DFT results

crystal & space group & system & lab value & method & remark & result \\
\hline
Mn & Fm-3m & (111) surface, 6.1 Å film & - & MEAM (force field) & - & surface energy σ 1.33 J m-2 \\
monoclinic In$_2$Cd & C2/m & (001) surface, 15.2 Å thick film & - & PET-OMAD-S (machine-learned potential) & doubtful & surface energy σ 0.36 J m-2 \\
monoclinic SnHfGe$_2$Si$_4$O$_{16}$ & C2 & - & - & GGA-PBEsol & doubtful: it includes the strain energy of another functional's geometry & energy of mixing ΔE$_{mix}$ (reference states: SnGeSi$_2$O$_8$ and HfGeSi$_2$O$_8$, both in space group C2) 0.654 meV per atom \\
AgCuS & Cmcm & (010) surface, 3.4 Å film & bulk AgCuS (room-temperature orthorhombic (beta), Cmc21): band gap 1.25 eV (powder, 300 K, diffuse reflectance) & PBE+D3(BJ) & - & calculated minimum direct energy gap 1.561 eV \\
orthorhombic ordered W$_{0.5}$Mo$_{0.5}$GeSi & Amm2 & (010) surface, 9.3 Å thick film & - & GGA-PBE & - & surface energy σ 1.87 J m-2 \\
Mg2CdSe2S & Cmc21 & As substituting for Se, 8.33% As & - & r2SCAN+rVV10 & - & net magnetic moment of the simulation cell (spin only) 1 μ_B; maximum local spin moment 0.326 μ_B \\
rhombohedral AlTiC$_2$ & R-3m & - & - & PET-OMAD-S (machine-learned potential) & - & c$_{44}$ 89.44 GPa; polycrystalline Poisson's ratio ν (Hill average) 0.318; speed of sound (longitudinal, polycrystalline) 9.698 km/s; speed of sound (shear waves, polycrystal) 5.006 km/s; elastic Debye temperature θ$_D$ 780.5 K \\
rhombohedral SnPbSTe & R3m & - & - & PET-OMat-S (machine-learned potential) & doubtful: the cell is unstable against strain in DFT & B$_0$ 34 GPa \\
orthorhombic CoNaO$_2$ & Pmmn & (010) surface, 8.6 Å thick film & - & GGA-PBEsol & - & near-Fermi-level density of states (DOS, window half-width ≈ 0.2 eV) 0.504 states/eV per atom; electron spin polarization in an energy window around E$_F$ -85.64 %; maximum local spin moment 1.392 μ_B \\
orthorhombic ordered W$_{0.5}$Mo$_{0.5}$Te$_2$ & Pmn2$_1$ & 2D form, number of layers: 1 & - & DFT-LDA & - & near-Fermi-level density of states (DOS, window half-width ≈ 0.2 eV) 0.202 states/eV per atom \\
Hf3ZrMoWN6 & R3 & - & - & r2SCAN+SOC & - & calculated energy gap 0.00 eV \\
rhombohedral Sn$_2$HfS$_6$ & R-3 & 2D form, number of layers: 1 & - & HSE06@PBE & - & E$_{vac}$ − E$_{VBM}$ 7.44 eV \\